Calculated properties

Co3Mn in P63/mmc, #194, biaxial ε∥ = -1%, (0001) plane | r²SCAN | density of states N(E) averaged over approximately EF ± 0.2 eV: 0.855 states/eV per atom | spin polarisation in the vicinity of the Fermi level: -65.89 % | maximum local spin moment: 3.436 Bohr magnetons [observed: unstrained Co0.75Mn0.25 (alloy, Fm-3m): ordered moment 0.6 μB (for Co, average moment)]
TiPd2Ag4 in C2/m | OFR2 | density of states N(E) averaged over approximately EF ± 0.2 eV: 0.468 states/eV per atom
In3Ag2Au4 in C2/m, #12 | vdW-DF-cx (remark: doubtful: it relaxed to a cell whose proportions differ from the given one's by over 8%) | density of states N(E) averaged over approximately EF ± 0.2 eV: 0.296 states/eV per atom
GaRhZr in P63/mmc, #194 | OFR2 | density of states N(E) averaged over approximately EF ± 0.2 eV: 0.577 states/eV per atom | ΔE (vs. P-62m phase): 68.02 meV/atom
ZnCu3Te4 in P-43m, #215 | MVS | density of states N(E) averaged over approximately EF ± 0.2 eV: 0.563 states/eV per atom
Ru6AgPt in P2/m, #10 | WC | density of states N(E) averaged over approximately EF ± 0.2 eV: 0.922 states/eV per atom
Bi4Ag2Ba3 in C2/m, #12, constrained to the Ba3Ag2Sb4 lattice | WC (remark: doubtful: a control may not isolate what it is meant to, or may not be quite as described) | density of states N(E) averaged over approximately EF ± 0.2 eV: 0.230 states/eV per atom
InCuAu2 in I4/mmm, #139 | r²SCAN | density of states N(E) averaged over approximately EF ± 0.2 eV: 0.264 states/eV per atom | average electron speed at the Fermi level: 13.95 10⁵ m/s